bismuth titanium tantalum oxide BiTiTaO6 (P-31c); r2SCAN meta-GGA (remark: has imaginary modes); high-frequency relative permittivity 5.83; n 2.42; birefringence magnitude 0.103; below-gap reflectance 0.172; electronic polarizability 17.2 Å³ per formula unit; ωLO,max 709 cm^-1
CdBa2B6O12 (R-3); r2SCAN meta-GGA; high-frequency relative permittivity 2.88; lattice contribution to the permittivity ε_latt 4.51; n 1.70; birefringence magnitude 0.119; below-gap reflectance 0.067; electronic polarizability 23.5 Å³ per formula unit
lead zirconium titanium oxide Pb5Zr3Ti2O15 (R3m); r2SCAN meta-GGA (remark: has imaginary modes); high-frequency relative permittivity 5.93; n 2.44; birefringence magnitude 0.100; below-gap reflectance 0.175; electronic polarizability 51.3 Å³ per formula unit; ωLO,max 820 cm^-1; vs observed: PbZr0.6Ti0.4O3 (alloy, R3m): refractive index = 2.45 (film, at 800 nm, ellipsometry)
Ag4SiO4 (P42/n); HSE06 hybrid DFT; high-frequency relative permittivity 4.63; n 2.15; birefringence magnitude 0.016; below-gap reflectance 0.133; electronic polarizability 17.1 Å³ per formula unit
lutetium copper oxide LuCu2O4 (C2/c); HSE06 hybrid DFT; high-frequency relative permittivity 5.96; n 2.44; birefringence magnitude 0.543; below-gap reflectance 0.176; electronic polarizability 10.9 Å³ per formula unit
barium yttrium iridium oxide Ba4YIr3O12 (C2/m); HSE06 hybrid DFT; high-frequency relative permittivity 6.14; n 2.48; birefringence magnitude 0.816; below-gap reflectance 0.181; electronic polarizability 44.1 Å³ per formula unit
Tl5Se2Br (I4/mcm); r²SCAN and r²SCAN+rVV10; high-frequency relative permittivity 11.4; lattice contribution to the permittivity ε_latt 26.2; n 3.38; birefringence magnitude 0.057; below-gap reflectance 0.295; electronic polarizability 44.5 Å³ per formula unit
MoLa2Te3O12 (Pnma); HSE06 hybrid DFT; high-frequency relative permittivity 3.67; n 1.92; birefringence magnitude 0.047; below-gap reflectance 0.099; electronic polarizability 33.1 Å³ per formula unit
zirconium titanium oxide ZrTi2O6 (Cm); r2SCAN meta-GGA; high-frequency relative permittivity 5.39; lattice contribution to the permittivity ε_latt 29.0; n 2.32; birefringence magnitude 0.114; below-gap reflectance 0.158; electronic polarizability 14.8 Å³ per formula unit
cesium yttrium zinc telluride CsYZnTe3 (Cmcm); r²SCAN and r²SCAN+rVV10; high-frequency relative permittivity 6.07; lattice contribution to the permittivity ε_latt 5.13; n 2.46; birefringence magnitude 0.408; below-gap reflectance 0.178; electronic polarizability 32.0 Å³ per formula unit
hafnium fluoride HfF4 (C2/c); r2SCAN meta-GGA; high-frequency relative permittivity 2.61; lattice contribution to the permittivity ε_latt 8.21; n 1.61; birefringence magnitude 0.051; below-gap reflectance 0.055; electronic polarizability 5.01 Å³ per formula unit; vs observed: size of the birefringence = 0.04 (at 589 nm)
Sr2OTe (P4/nmm); HSE06 hybrid DFT; high-frequency relative permittivity 4.69; n 2.17; birefringence magnitude 0.085; below-gap reflectance 0.136; electronic polarizability 14.1 Å³ per formula unit
lanthanum iridium oxide La2IrO5 (I4/m); r²SCAN and PBEsol+U; high-frequency relative permittivity 20.3; lattice contribution to the permittivity ε_latt 14.9; n 4.50; birefringence magnitude 4.026; below-gap reflectance 0.405; electronic polarizability 24.8 Å³ per formula unit
GaSbS3 (Pnma); HSE06 hybrid DFT; high-frequency relative permittivity 7.67; n 2.77; birefringence magnitude 0.580; below-gap reflectance 0.220; electronic polarizability 18.7 Å³ per formula unit
SrGeF6 (R-3); r2SCAN meta-GGA; high-frequency relative permittivity 1.99; lattice contribution to the permittivity ε_latt 3.31; n 1.41; birefringence magnitude 0.008; below-gap reflectance 0.029; electronic polarizability 7.10 Å³ per formula unit
Sb16Se21S3 (P-1); r²SCAN and r²SCAN+rVV10; high-frequency relative permittivity 14.1; n 3.76; birefringence magnitude 1.050; below-gap reflectance 0.336; electronic polarizability 214 Å³ per formula unit; ωLO,max 314 cm^-1
barium scandium iridium oxide Ba3ScIrO6 (R-3c); r2SCAN meta-GGA; high-frequency relative permittivity 4.92; lattice contribution to the permittivity ε_latt 10.3; n 2.22; birefringence magnitude 0.200; below-gap reflectance 0.143; electronic polarizability 23.0 Å³ per formula unit
magnesium manganese tantalum oxide Mg2MnTaO6 (P1); r²SCAN+U and HSE06; high-frequency relative permittivity 4.29; lattice contribution to the permittivity ε_latt 14.1; n 2.07; birefringence magnitude 0.132; below-gap reflectance 0.122; electronic polarizability 13.3 Å³ per formula unit
barium hafnium oxide Ba4Hf3O10 (I4/mmm); r2SCAN meta-GGA; high-frequency relative permittivity 4.21; lattice contribution to the permittivity ε_latt 27.4; n 2.05; birefringence magnitude 0.007; below-gap reflectance 0.119; electronic polarizability 32.4 Å³ per formula unit
magnesium zinc sulfide MgZnS2 (P-4m2); HSE06 hybrid DFT; high-frequency relative permittivity 4.40; n 2.10; birefringence magnitude 0.024; below-gap reflectance 0.125; electronic polarizability 10.7 Å³ per formula unit
Ba2MgB6O12 (R-3); HSE06 hybrid DFT; high-frequency relative permittivity 2.76; n 1.66; birefringence magnitude 0.113; below-gap reflectance 0.062; electronic polarizability 21.2 Å³ per formula unit
B2 BaSe; r²SCAN and r²SCAN+rVV10; high-frequency relative permittivity 6.16; lattice contribution to the permittivity ε_latt 17.6; n 2.48; birefringence magnitude 0.000; below-gap reflectance 0.181; electronic polarizability 9.32 Å³ per formula unit; vs observed: BaSe (cubic, Fm-3m): refractive index = 2.268 (at 589 nm, 298 K); BaSe (rock-salt, Fm-3m): electronic permittivity = 4.97
YScO3 (P63cm); r2SCAN meta-GGA; high-frequency relative permittivity 3.97; lattice contribution to the permittivity ε_latt 11.1; n 1.99; birefringence magnitude 0.055; below-gap reflectance 0.110; electronic polarizability 7.94 Å³ per formula unit
LiMg4Os2H13 (P63/mmc); r2SCAN meta-GGA; high-frequency relative permittivity 4.18; lattice contribution to the permittivity ε_latt 11.3; n 2.04; birefringence magnitude 0.109; below-gap reflectance 0.118; electronic polarizability 21.5 Å³ per formula unit